DFT results

Cd2K2Te3 (space group Imm2); r²SCAN; density: 4.70 g/cm^3; atomization energy per atom: 2.38 eV atom⁻¹
BaO4W (space group I41/amd); r²SCAN; mean atomic volume: 19.3 Å3/atom
NiSc4Te2 (space group I4/mcm); GGA-PBE; mean atomic volume: 23.0 Å3/atom
cubic perovskite F3KV; r²SCAN+rVV10; density: 3.52 g/cm^3; decomposition energy (negative if stable): -19 meV atom⁻¹; atomization energy per atom: 4.83 eV atom⁻¹
Ba2HgSb2 (space group Ibam); GGA-PBE; density: 6.14 g/cm^3; decomposition energy (negative if stable): -7 meV atom⁻¹; atomization energy per atom: 2.70 eV atom⁻¹; electronic DOS g(E_F): 0.089 per eV per atom
NiO3V (space group P-1); r²SCAN+rVV10; theoretical minimum direct band gap: 0.50 eV
Ca2CdSnS4 (space group I4/mmm); vdW-DF-cx; formation energy per atom: -1.40 eV atom⁻¹
CuNi4O5 (space group I4/m); r²SCAN+U; density: 6.81 g/cm^3
Bi2EuO4 (space group R-3m); r²SCAN+rVV10; density: 8.51 g/cm^3; atomization energy per atom: 4.59 eV atom⁻¹; electronic DOS g(E_F): 0.72 per eV per atom
Br3Ce (space group P63/m); r²SCAN; shear modulus G: 15 GPa; elastic modulus (E): 39 GPa
AuIrLa2 (space group P21/m), interstitial hydrogen atom (H(i)); r²SCAN; H binding energy (one added atom): 0.34 eV; relaxation volume of one H interstitial: 4.9 Å³; total magnetic moment of the cell with one extra H atom relative to the pristine cell: 0.00 Bohr magnetons
Ga2SrTe4 (space group Cccm); r²SCAN; theoretical band gap: 0.78 eV [measured: Ga2SrTe4 (I4/mcm): band gap = 0.93 eV (powder, 295 K, diffuse reflectance)]
Sb2Se2Te (space group Pm); HSE; theoretical band gap: 0.85 eV
Ra2SbSe (space group I41/amd); r²SCAN; density: 5.82 g/cm^3; atomization energy per atom: 3.47 eV atom⁻¹
TlRa2SbO6 (space group Fm-3m); r²SCAN; reaction energy for O2 evolution: 2.93 eV per molecule; first-stage gravimetric O2 release capacity: 1.8 %
BO6Tb3 (space group Cmc21); GGA-PBE; density: 7.66 g/cm^3; decomposition energy (negative if stable): 80 meV atom⁻¹
Ag2F20Rb4Ti3 (space group I-4m2); r²SCAN+U; formation energy per atom: -3.01 eV atom⁻¹
Li2CN2 (space group I4/mmm); r²SCAN; net spin moment: 0.00 Bohr magnetons per atom
CdOsSc2 (space group Fm-3m); r²SCAN; net spin moment: 0.00 Bohr magnetons per atom
H2NNa (space group P4222); r²SCAN; mean atomic volume: 12.4 Å3/atom [measured: H2NNa (Fddd): volume = 11.79 Å³/atom (diffraction)]
AuBr6CuRb2 (space group I4/mmm); HSE; theoretical minimum direct band gap: 0.78 eV
CMo2Si2Sm (space group P4/mmm); the free ion's multiplets; effective magnetic moment of the free f ion at room temperature: 1.6 Bohr magnetons
LiCrPb6S2 (space group P3m1); GGA-PBEsol; largest local moment: 2.49 Bohr magnetons; saturation magnetic polarisation J_s: 0.00 T; magnitude of the spin polarisation P at the Fermi energy: 0.0 %; energetic preference for ferromagnetism over the lowest-lying alternative ordering: -8 meV per magnetic atom
BaCd2O8P2 (space group R-3); r²SCAN; density: 5.36 g/cm^3; decomposition energy (negative if stable): 8 meV atom⁻¹; atomization energy per atom: 4.99 eV atom⁻¹